Relaxed structures from a DFT study of As on Hf's site in HfSiO4 (I41/amd)

They can include metastable forms and reference structures, such as a clean host or a free molecule. Learned potentials proposed many of the starting structures, and made any amorphous part.

A periodic cell (AsHf15O64Si16, charge -1), relaxed in r2SCAN with forces of up to 0.16 eV/Å left:
96
Lattice="6.5812 -6.5812 5.9708 6.5812 6.5812 5.9708 -6.5812 -6.5812 5.9708" pbc="T T T"
O -1.222 -1.647 2.662
O 1.222 -1.647 2.662
Si 0 -1.649 3.733
Hf 3.298 1.644 3.74
O 3.294 -2.865 4.151
O 3.296 -0.433 4.151
O 0 -2.869 4.806
O 0 -0.429 4.808
Hf 0 -4.937 5.237
Si 3.288 -1.649 5.237
O -4.502 -4.948 5.639
O -2.071 -4.937 5.65
O 4.503 -4.948 5.64
O 4.502 1.65 5.639
O 2.071 -4.937 5.65
O 2.071 1.638 5.65
O 2.044 -1.649 6.293
O 4.445 -1.651 6.365
Si -3.292 -4.94 6.724
Si 3.292 -4.94 6.724
Hf 0 -1.65 6.72
Si 3.292 1.642 6.724
Hf 6.581 4.932 6.719
As 6.582 -1.655 6.871
O 0 -6.152 7.148
O 6.583 -3.758 7.119
O 0 -3.72 7.126
O 6.583 0.463 7.116
O 6.582 -6.174 7.15
O 6.582 2.88 7.153
O -3.294 -6.159 7.801
O 3.293 -6.159 7.801
O -3.29 -3.729 7.807
O 3.289 -3.729 7.807
O 3.288 0.43 7.808
O 3.295 2.861 7.801
Hf -3.282 -8.23 8.215
Hf 3.282 -8.231 8.214
Si 0 -4.927 8.219
Si 6.582 -4.95 8.221
Hf 3.291 -1.649 8.201
Si 6.581 1.651 8.219
O -1.219 -8.234 8.61
O 1.219 -8.234 8.61
O -1.216 -1.65 8.629
O 1.217 -1.65 8.629
O 5.348 -1.651 8.686
O 7.814 -1.652 8.685
O -1.228 -4.897 9.278
O 1.229 -4.896 9.279
O 5.364 -4.941 9.303
O 7.799 -4.941 9.303
O 5.365 1.642 9.303
O 7.798 1.642 9.303
Si 0 -8.23 9.711
Hf 3.285 -4.937 9.709
Si 0 -1.649 9.713
Si 6.581 -1.65 9.742
Hf 3.287 1.64 9.709
Hf 9.876 1.639 9.711
O 3.287 -9.446 10.122
O 3.286 -7.014 10.122
O 3.292 -2.868 10.126
O 9.87 -2.868 10.126
O 3.292 -0.429 10.126
O 9.871 -0.429 10.126
O 0 -6.93 10.648
O 0 -9.523 10.659
O 0 -2.866 10.793
O 6.581 -2.873 10.811
O 0 -0.43 10.79
O 6.582 -0.427 10.811
Hf -0.001 -11.491 11.201
Si 3.293 -8.23 11.208
Hf -0.001 -4.969 11.203
Hf 6.582 -4.944 11.209
Si 3.291 -1.649 11.2
Si 9.872 -1.649 11.2
O 2.079 -4.931 11.609
O 4.51 -4.943 11.621
O 2.136 -8.231 12.336
O 4.537 -8.23 12.265
O 2.076 -1.648 12.281
O 4.51 -1.649 12.277
O 8.653 -1.649 12.276
O 11.087 -1.648 12.281
Si 3.289 -4.939 12.695
Hf 6.582 -1.649 12.715
O 6.581 -6.161 13.099
O 6.581 -3.729 13.117
O 3.293 -6.151 13.778
O 3.286 -3.721 13.772
Hf 3.291 -8.231 14.174
Si 6.582 -4.952 14.19
O 5.353 -4.977 15.25
O 7.809 -4.977 15.251

A periodic cell (AsHf15O64Si16, atomic moments summing to 0.9 μB), relaxed in r2SCAN:
96
Lattice="6.5812 -6.5812 5.9708 6.5812 6.5812 5.9708 -6.5812 -6.5812 5.9708" pbc="T T T"
O -1.217 -1.64 2.654
O 1.218 -1.64 2.654
Si 0 -1.639 3.732
Hf 3.295 1.655 3.734
O 3.313 -2.856 4.146
O 3.312 -0.422 4.146
O 0 -2.857 4.811
O 0 -0.422 4.811
Hf 0 -4.937 5.228
Si 3.325 -1.639 5.224
O -4.506 -4.933 5.636
O -2.073 -4.927 5.638
O 2.073 -4.926 5.639
O 4.507 -4.932 5.636
O 2.073 1.648 5.638
O 4.507 1.653 5.636
O 2.102 -1.639 6.301
O 4.532 -1.637 6.34
Si -3.291 -4.929 6.718
Si 3.292 -4.929 6.718
Hf 0 -1.64 6.716
As 6.581 -1.634 6.716
Si 3.292 1.651 6.718
Hf 6.581 4.941 6.719
O 0.001 -6.145 7.132
O 6.582 -6.12 7.135
O 0.001 -3.709 7.127
O 6.582 -3.689 7.095
O 6.582 0.41 7.096
O 6.582 2.84 7.134
O -3.294 -6.147 7.797
O 3.294 -6.148 7.797
O -3.289 -3.714 7.8
O 3.289 -3.713 7.799
O 3.288 0.435 7.8
O 3.293 2.869 7.797
Hf -3.284 -8.22 8.208
Hf 3.284 -8.221 8.207
Si 0.001 -4.925 8.207
Si 6.582 -4.895 8.211
Hf 3.298 -1.639 8.216
Si 6.581 1.617 8.212
O -1.214 -8.22 8.616
O 1.215 -8.22 8.617
O -1.215 -1.639 8.618
O 1.216 -1.639 8.619
O 5.347 -1.638 8.651
O 7.816 -1.638 8.651
O -1.217 -4.923 9.285
O 1.218 -4.923 9.286
O 5.365 -4.909 9.289
O 7.799 -4.909 9.289
O 5.364 1.63 9.29
O 7.799 1.63 9.289
Si 0 -8.221 9.702
Hf 3.288 -4.927 9.702
Si 0 -1.639 9.703
Si 6.582 -1.639 9.704
Hf 3.289 1.649 9.702
Hf 9.875 1.649 9.704
O 3.269 -9.437 10.117
O 3.27 -7.003 10.117
O 3.283 -2.857 10.121
O 9.88 -2.857 10.121
O 3.283 -0.421 10.121
O 9.88 -0.421 10.121
O 0 -9.457 10.754
O 0 -6.988 10.758
O 0 -2.855 10.787
O 6.581 -2.854 10.789
O 0 -0.423 10.788
O 6.581 -0.425 10.79
Hf -0.001 -11.504 11.19
Si 3.257 -8.22 11.195
Hf -0.001 -4.936 11.19
Hf 6.582 -4.923 11.199
Si 3.286 -1.639 11.199
Si 9.877 -1.639 11.199
O 2.075 -4.928 11.607
O 4.509 -4.933 11.609
O 2.05 -8.218 12.311
O 4.48 -8.22 12.272
O 2.07 -1.639 12.28
O 4.506 -1.639 12.274
O 8.657 -1.639 12.274
O 11.094 -1.639 12.28
Si 3.29 -4.931 12.688
Hf 6.582 -1.638 12.688
O 6.582 -6.151 13.097
O 6.582 -3.714 13.103
O 3.293 -6.145 13.77
O 3.288 -3.712 13.768
Hf 3.285 -8.22 14.188
Si 6.582 -4.935 14.178
O 5.363 -4.938 15.255
O 7.8 -4.938 15.256
